DFT results

Crystal; Space group; System; Theory; Result; experiment
cubic SrTiO3; -; at 3 GPa; MACE-MPA-0 (machine-learned potential); "G_VRH 112.9 GPa; E_Hill 281.7 GPa; c11 336.7 GPa; c12 109.9 GPa; c44 112.7 GPa"; "SrTiO3 (Pm-3m) at ambient pressure: shear modulus 115 GPa, Young's modulus 267 GPa, C44 123.6 GPa (single crystal, 293 K, ultrasonic); SrTiO3 (cubic perovskite, Pm-3m) at ambient pressure: C11 316 GPa, C12 103 GPa"
Sr3AsBi; Pm-3m, No. 221; -; PBE+D3(BJ); "G_VRH 20.92 GPa; E_Hill 51.02 GPa; c11 81.95 GPa; c12 4.48 GPa; c44 13.49 GPa; ν_VRH 0.219"; -
Hg6Se5Te; P3m1, No. 156; on the lattice of Cd6Se5Te; SevenNet-0 (machine-learned potential); "G_VRH 6.49 GPa; E_Hill 18.60 GPa; c11 53.92 GPa; c12 44.27 GPa; c13 38.65 GPa; c33 65.09 GPa"; -
SbTaO4; Cmmm, No. 65; -; SevenNet-l3i5 (machine-learned potential); "G_VRH 55.88 GPa; E_Hill 149.0 GPa"; -
Cd2SeSO8; Amm2, No. 38; -; MACE-MPA-0 (machine-learned potential); "G_VRH 22.52 GPa; E_Hill 58.89 GPa; ν_VRH 0.308; polycrystalline longitudinal elastic wave velocity vl 4.294 km/s; polycrystalline transverse sound velocity 2.264 km/s; Debye temperature from elastic constants 308.3 K"; -
GaSb; -; -; DFT (PBE); "G_VRH 28.44 GPa; E_Hill 70.43 GPa; c11 71.89 GPa; c12 31.29 GPa; c44 35.65 GPa; ν_VRH 0.238"; shear modulus 34.2 GPa (isotropic average of measured elastic constants), Young's modulus 76 GPa (cubic, 298 K), C11 88.5 GPa (cubic, 298 K), C12 40.4 GPa (cubic, 298 K), C44 43.2 GPa (cubic), Poisson's ratio 0.248 (isotropic average of measured elastic constants)
zinc-blende TiC; -; -; PET-OMat-S (machine-learned potential); "G_VRH 50.42 GPa; E_Hill 136.8 GPa; c11 204.5 GPa; c12 136.2 GPa; c44 65.44 GPa; ν_VRH 0.357"; "TiC (Fm-3m): Young's modulus 462 GPa (298 K); TiC (cubic, Fm-3m): shear modulus 182 GPa (293 K, polycrystal average from single-crystal data); TiC (phase not stated): Poisson's ratio 0.19 (near-stoichiometric)"
Ce2AsO2; I4/mmm; -; SevenNet-0 (machine-learned potential); "G_VRH 31.06 GPa; E_Hill 82.79 GPa; c11 160.4 GPa; c12 67.42 GPa; c13 46.20 GPa; c33 116.3 GPa"; -
In2AlP2As; P3m1, No. 156; -; MACE-MPA-0+D3(BJ) (machine-learned potential); "G_VRH 29.77 GPa; E_Hill 78.82 GPa; c11 124.9 GPa; c12 54.80 GPa; c13 44.00 GPa; c33 135.2 GPa"; -
YInN2; P3m1; -; PET-MAD-S 1.6+D3(BJ) (machine-learned potential); "G_VRH 97.25 GPa; E_Hill 245.1 GPa; ω_max(Γ) of the simulation cell 599.3 cm-1; energy relative to the P-3m1 ordering -14.44 meV atom⁻¹; ν_VRH 0.260; polycrystalline longitudinal elastic wave velocity vl 6.465 km/s"; -
Al2S2Te; I41md, No. 109; -; SevenNet-0 (machine-learned potential); "G_VRH 14.78 GPa; E_Hill 35.57 GPa; c11 45.90 GPa; c12 7.43 GPa; c13 10.01 GPa; c33 34.09 GPa"; -
TiGe3C4; P3m1; -; PET-OMat-S (machine-learned potential); "G_VRH 96.61 GPa; E_Hill 241.2 GPa; c11 327.7 GPa; c12 88.76 GPa; c13 68.35 GPa; c33 331.7 GPa"; -